Simulation summary

Task: estimate the LDA result for ordered Sc0.5Al0.5N [R-3m].
Answer: volume 9.5 Å³/atom

Q: What does LDA give for Ti2InN [P63/mmc] (uniaxial [0001] strain of +1.5%)?
A: The volume is 13.7 Å³/atom.

Q: What does PET-OMAD-S (machine-learned potential) give for HfTiV4H8 [I-4] (at 8 GPa)?
A: The volume is 7.3 Å³/atom.

Task: estimate the optB88-vdW result for RbPbI2Br [Pmmm].
Answer: volume 44.2 Å³/atom

Q: What does MACE-MPA-0 (machine-learned potential) give for MgCu5O6 [P3m1]?
A: The volume is 11.7 Å³/atom.

Task: estimate the r2SCAN+rVV10 result for YAl2N3 [P-3m1].
Answer: volume 10.3 Å³/atom

Q: What does SevenNet-0 (machine-learned potential) give for BaSnHf2O6 [P4/mmm]?
A: The volume is 14.5 Å³/atom.

Q: What does PET-OMAD-S (machine-learned potential) give for PdZnPb8 [C222] (+2.4% (010) biaxial strain)?
A: The volume is 28.2 Å³/atom.

Q: What does PBEsol give for ordered W0.375Mo0.625N [P-6m2] (uniaxial [0001] strain of -0.75%)?
A: The volume is 9.9 Å³/atom.

Task: estimate the PBEsol result for ordered Mg0.5Cd0.5GaAlO4 [Imm2] (uniaxial [100] strain of +1%).
Answer: volume 10.6 Å³/atom

Q: What does PET-OMat-S (machine-learned potential) give for SrCaMn2Bi4 [P4mm] (-1.2% uniaxial strain along [100]) (remark: not the ground state)?
A: The volume is 28.9 Å³/atom.

Q: What does PBEsol+D3(BJ) give for In2AlN3 [Cmc21] (at 10 GPa)?
A: The volume is 12.8 Å³/atom.

Task: estimate the PBEsol result for rock-salt AgCl [Fm-3m] (-1.5% biaxial strain in the (110) plane).
Answer: volume 20.0 Å³/atom
As measured, unstrained AgCl (Fm-3m) has a volume of 21.33 Å³/atom (diffraction).

Task: estimate the MACE-MPA-0 (machine-learned potential) result for Ru3Cu3Al2 [R-3m].
Answer: volume 13.6 Å³/atom

Task: estimate the PBEsol result for Cd5S4Se [R3m] (at 6 GPa).
Answer: volume 23.4 Å³/atom

Task: estimate the PET-MAD-S 1.6 (machine-learned potential) result for HfZr4N5 [I4/m] (-1% uniaxial strain along [001]).
Answer: volume 12.0 Å³/atom